## YHBr2 (space group #194)
r²SCAN+rVV10 results
formation energy per atom: -1.8 eV atom⁻¹

## Sc2LiKTe4 (space group #166)
r²SCAN+rVV10 results
theoretical density: 4.66 g/cc
energy relative to competing phases: 3 meV per atom
cohesive energy per atom: 4.05 eV atom⁻¹

## GaZn2CuTe4 (space group #31)
r²SCAN+rVV10 results
net magnetic moment μ: 0.0 μ_B/atom

## Co2Ca (space group #227)
GGA-PBE results
net magnetic moment μ: 0.9 μ_B/atom

## ordered Hf0.7Ti0.3O2 (space group #2)
HSE results
computed E_g (direct): 4.64 eV
computed band gap with SOC: 4.61 eV
theoretical density: 8.50 g/cc
energy relative to competing phases: 26 meV per atom

## Li2B4O7 (lithium tetraborate) (space group #5)
GGA-PBE results
formation energy per atom: -2.3 eV atom⁻¹
experimental value: Li2B4O7 (I41cd): formation enthalpy -3390 kJ/mol (298.15 K, National Bureau of Standards selected thermochemical value)

## Co3Na3Te2O12 (space group #2)
r²SCAN+rVV10 results
formation energy per atom: -1.4 eV atom⁻¹

## rock-salt mercury selenide
GGA-PBE results
net magnetic moment μ: 0.0 μ_B/atom

## K2ZnC2O6 (space group #166)
r²SCAN+rVV10 results
theoretical density: 3.39 g/cc
cohesive energy per atom: 5.07 eV atom⁻¹

## Fe2OF4·4H2O (space group #12)
r²SCAN+U+rVV10 results
largest atomic magnetic moment: 3.80 Bohr magnetons
J_s: 0.00 T
magnetic energy difference ΔE = E_other − E_FM (lowest-energy other order): -202.6 meV per magnetic atom

## Eu4CaN3 (space group #12)
r²SCAN results
theoretical density: 6.66 g/cc
energy relative to competing phases: 34 meV per atom
cohesive energy per atom: 4.10 eV atom⁻¹
Fermi-level density of states: 1.16 per eV per atom

## AlMg2RbSe4 (space group #40)
HSEsol results
computed E_g (direct): 3.50 eV
theoretical density: 3.48 g/cc

## RuCoSr2O6 (space group #12)
r²SCAN results
volume: 12 Å³ per atom

## Ni4Ti3Sb4 (space group #121)
r²SCAN results
volume: 18 Å³ per atom

## BeZrN2 (space group P3m1)
r²SCAN results
theoretical density: 5.00 g/cc
energy relative to competing phases: 186 meV per atom
cohesive energy per atom: 6.13 eV atom⁻¹

## spinel Rh2CdO4
r²SCAN results
formation energy per atom: -1.1 eV atom⁻¹

## NaCrIBr2 (space group Pnma)
r²SCAN+rVV10 results
volume: 27 Å³ per atom

## FeTlF4 (space group #15), transition: Néel
r²SCAN+U fit to orders, mean field results
Néel temperature in the mean-field approximation from a fit to the energies of magnetic configurations: 298 K

## Bi2Au2Li3Na (space group #6)
GGA-PBE results
theoretical density: 7.70 g/cc
energy relative to competing phases: 44 meV per atom
cohesive energy per atom: 2.53 eV atom⁻¹
Fermi-level density of states: 0.07 per eV per atom

## MoTaTe4 (space group #31)
r²SCAN+rVV10 results
formation energy per atom: -0.4 eV atom⁻¹

## MnUSi3 (space group #107)
r²SCAN results
remark: the magnetic order is undecided
net magnetic moment μ: 0.3 μ_B/atom

## KIn3S4 (space group Cm)
r²SCAN+rVV10 results
theoretical density: 3.82 g/cc
energy relative to competing phases: 61 meV per atom
cohesive energy per atom: 3.52 eV atom⁻¹

## Co2PdS3 (space group P42/mmc)
r²SCAN+rVV10 results
largest atomic magnetic moment: 2.09 Bohr magnetons
J_s: 0.00 T
magnetic energy difference ΔE = E_other − E_FM (lowest-energy other order): -176 meV per magnetic atom

## AuHg2S2F (space group #5)
r²SCAN+D4 results
formation energy per atom: -0.6 eV atom⁻¹